DFT results

Compound & Space group & Case & Method & Remark & Highest phonon wavenumber at q = 0 (without LO–TO splitting) [1/cm] & experimental value \\
\hline
CdI2-type SnSe2 & - & +2% strain along the [1-100] axis, no transverse cell relaxation & PBE+D3(BJ) & without LO-TO splitting & 236 & - \\
WMoSTe3 & P3m1 & - & rev-vdW-DF2 & without LO-TO splitting & 386 & - \\
Al2NP & P3m1 & - & PET-OMat-S (machine-learned potential) & without LO-TO splitting & 626 & - \\
tetragonal Pt2Si & - & (001) plane strained biaxially by +0.5% & PET-OMAD-S (machine-learned potential) & without LO-TO splitting & 327 & - \\
Mo2PtAg & Pmm2 & - & EAM (force field) & without LO-TO splitting & 198 & - \\
MgHgTe2 & P3m1 & - & DFT-PBEsol & doubtful; without LO-TO splitting & 246 & - \\
LaIr3Si2 & P6/mmm & keeping the LaIr3Ge2 lattice & DFT-PBEsol & without LO-TO splitting & 375 & - \\
B1 PbTe & - & uniaxially strained by +1.2% along [001] & DFT (LDA) & without LO-TO splitting & 47 & unstrained PbTe (rock salt, Fm-3m): highest zone-centre phonon = 18 cm⁻¹ (5 K, optical spectroscopy) \\
Nb2AgCu & P4mm & - & PET-MAD-S 1.6 (machine-learned potential) & without LO-TO splitting & 235 & - \\
B2 ScAl & Pm-3m & (111) plane strained biaxially by +4.5% & PET-OMAD-S (machine-learned potential) & without LO-TO splitting & 291 & - \\
ZrN & P63/mmc & (0001) plane strained biaxially by -3% & DFT (LDA) & without LO-TO splitting & 666 & - \\
SnGe3 & P63mc & +1% biaxial strain in the (0001) plane & DFT-PBEsol & without LO-TO splitting & 254 & - \\
PbZnO2 & P4/nmm & (001) plane strained biaxially by +1% & PBE+D3(BJ) & without LO-TO splitting & 491 & - \\
ordered Hg0.2Zn0.8S & R3m & - & Stillinger-Weber (force field) & without LO-TO splitting & 463 & - \\
rock-salt AlAs & Fm-3m & - & PW91 & without LO-TO splitting & 175 & AlAs (zinc blende, F-43m): highest zone-centre phonon = 363 cm⁻¹ (Raman) \\
Ba2IrO4 & I4/mmm & uniaxially strained by +1.5% along [100] & MACE-MPA-0 (machine-learned potential) & without LO-TO splitting & 501 & - \\
GaAl3Sb2As2 & Pm & - & PET-OMat-S (machine-learned potential) & without LO-TO splitting & 338 & - \\
TaCoRe & P3m1 & - & MACE-MPA-0 (machine-learned potential) & without LO-TO splitting & 161 & - \\
ordered Mg0.2Zn0.8O & R3m & - & DFT-PBEsol & without LO-TO splitting & 601 & - \\
tetragonal SiS2 & I-42d & - & DFT-PBE & without LO-TO splitting & 529 & SiS2 (bulk chain structure of edge-sharing tetrahedra, Ibam): highest zone-centre phonon = 630 cm⁻¹ (Raman) \\
InAlTe2 & R-3m & - & DFT-PBE & without LO-TO splitting & 255 & - \\
L12 ScIr3 & Pm-3m & on the lattice of ScPt3 & PET-OMat-S (machine-learned potential) & without LO-TO splitting & 229 & - \\
SnHgSTe & R3m & - & DFT-PBE & without LO-TO splitting & 200 & - \\
CuAl5 & P-3m1 & - & DFT-PBEsol & without LO-TO splitting & 323 & - \\
Mg3P2 & Pn-3m & -0.75% biaxial strain in the (111) plane & SevenNet-0 (machine-learned potential) & without LO-TO splitting & 326 & - \\
rock-salt HfN & Fm-3m & - & DFT-PBEsol & without LO-TO splitting & 512 & - \\
CdI2-type HfS2 & - & [1-100], [11-20] shear strain component = +1.12% & optB88-vdW & without LO-TO splitting & 327 & unstrained HfS2 (P-3m1): highest zone-centre phonon = 336 cm⁻¹ (single crystal, Raman scattering) \\
GaP & R-3m & under 4 GPa pressure & DFT (LDA) & without LO-TO splitting & 486 & GaP (zincblende, F-43m) at ambient pressure: highest zone-centre phonon = 365 cm⁻¹ (quoted experimental phonon frequency) \\
ScAlO3 & R32 & - & MACE-MPA-0 (machine-learned potential) & without LO-TO splitting & 654 & - \\
ordered InP0.5As0.5 & P-4m2 & - & GFN1-xTB (tight binding) & without LO-TO splitting & 327 & - \\
NbP & P-6m2 & (10-10) plane strained biaxially by -0.75% & DFT-PBEsol & without LO-TO splitting & 378 & unstrained NbP (I41md): highest zone-centre phonon = 391 cm⁻¹ (single crystal, Raman at room temperature) \\
Pb4Zn2Se4TeS & Amm2 & - & MACE-MPA-0 (machine-learned potential) & without LO-TO splitting & 281 & - \\